Calculated properties

| crystal | symmetry | system | functional | remark | result | measured |
|---|---|---|---|---|---|---|
| Sc2Zr2Au | I4/mmm, No. 139 | - | MACE-MPA-0 (machine-learned potential) | - | average volume per atom 22.0 A^3/atom | - |
| Fe4HfSi3 | P4/mmm, No. 123 | (001) in-plane biaxial strain of -2% | MS-PBEl | - | strain energy per atom 14.72 meV per atom; mean in-plane stress σ∥ (positive = tensile) -10.21 GPa | - |
| Nb5Ru3 | P4/mmm, No. 123 | - | MACE-MPA-0 (machine-learned potential) | - | formation energy per atom -0.17 eV per atom | - |
| Cr2Ga | I4/mmm, No. 139 | - | PET-OMat-S (machine-learned potential) | - | polycrystalline shear modulus in the Voigt-Reuss-Hill approximation 86.38 GPa; aggregate Young's modulus Y (VRH) 212.6 GPa; C11 230.5 GPa; C12 88.49 GPa; C13 87.33 GPa; C33 198.1 GPa | - |
| MnHfCl6 | R-3, No. 148 | - | DFT (PBEsol) | - | formation energy per atom -1.55 eV per atom | - |
| yavapaiite-type BaGeP2O8 | - | - | DFT-LDA | - | average volume per atom 12.3 A^3/atom | volume 12.95 Å³/atom (293 K, diffraction) |
| KAg3ZrSe4 | P-43m, No. 215 | +1.6% strain along [110], no Poisson relaxation | DFT (PBEsol) | - | strain energy per atom 0.932 meV per atom; σ (uniaxial, tension positive) 0.646 GPa | - |
| ZnCd4SSeTe3 | Cm, No. 8 | - | DFT (PBEsol) | doubtful | reciprocal of the direction-averaged inverse hole effective mass 0.137 mₑ | - |
| InGaTe3 | P21/m | - | HSE06+D3(BJ) | - | average volume per atom 31.5 A^3/atom | - |
| CdBe4SSe4 | I-4m2, No. 119 | - | HSE06 hybrid DFT | - | computed minimum direct energy gap 3.220 eV | - |
| Ti4AuZn | P4/mmm, No. 123 | - | DFT (PBEsol) | - | bulk modulus B 136 GPa | - |
| InGa5Sb6 | R3 | +2% biaxial strain in the (0001) plane, other dimensions held | DFT (PBEsol) | - | strain energy per atom 8.682 meV per atom; mean in-plane stress σ∥ (positive = tensile) 2.238 GPa | - |